VBr3 [C2/m], no spin
functional: HSE06+D3(BJ)
remark: doubtful
calculated band gap: 0.96 eV

neptunium monoarsenide [Fm$\bar{3}$m]
functional: HISS
calculated band gap: 0.00 eV

Hg$_{2}$Cd$_{3}$S$_{3}$Te$_{2}$ [R3m]
functional: r2SCAN
calculated band gap: 0.00 eV

InSnSb [P6$_{3}$mc]
functional: TM
calculated band gap: 0.00 eV

SrGaTaS$_{5}$ [C2/c]
functional: HSE06
calculated band gap: 0.84 eV

strontium iron niobate [C2/m], +2.4% uniaxial strain along [010], other dimensions held
functional: r2SCAN
remark: not the ground state
calculated band gap: 1.01 eV
lab value: unstrained Sr2FeNbO6 (cubic double perovskite, Fm-3m): band gap 2.06 eV

NiPdAuZn$_{3}$ [I4/mmm], +1.5% biaxial strain in the (110) plane
functional: HSE06
calculated band gap: 0.00 eV

AuIn$_{2}$Bi [R3m], on the lattice of AgIn2Bi
functional: HSE06
calculated band gap: 0.00 eV

HNiTe$_{2}$ [Pmn2$_{1}$]
functional: HSE12
calculated band gap: 0.00 eV

La$_{2}$Sc$_{3}$GaN$_{6}$ [Pm], on the lattice of Y2Sc3GaN6
functional: LAK
calculated band gap: 0.52 eV

gallium monosulfide [P$\bar{3}$m1]
functional: revPBE0
calculated band gap: 3.29 eV
lab value: GaS (beta polytype, hexagonal, P63/mmc): band gap 2.59 eV (77 K)

MgCd4S4Te [R3m], +2.4% uniaxial strain along [0001]
functional: HSE06
calculated band gap: 0.68 eV

Ag$_{3}$P$_{11}$ [Cm], -4.5% biaxial strain in the (001) plane, other dimensions held
functional: HSE06
calculated band gap: 1.28 eV

InB$_{3}$NP$_{3}$ [Pm]
functional: HSE12
calculated band gap: 0.00 eV

FePO [P2$_{1}$/c]
functional: PBEsol
calculated band gap: 0.00 eV

hexagonal GST147 [P$\bar{3}$m1], +6.75% shear strain between [11-20] and [1-100]
functional: optB88-vdW
calculated band gap: 0.00 eV
lab value: GeSb4Te7 (amorphous): optical gap 0.5 eV (film, optical transmission)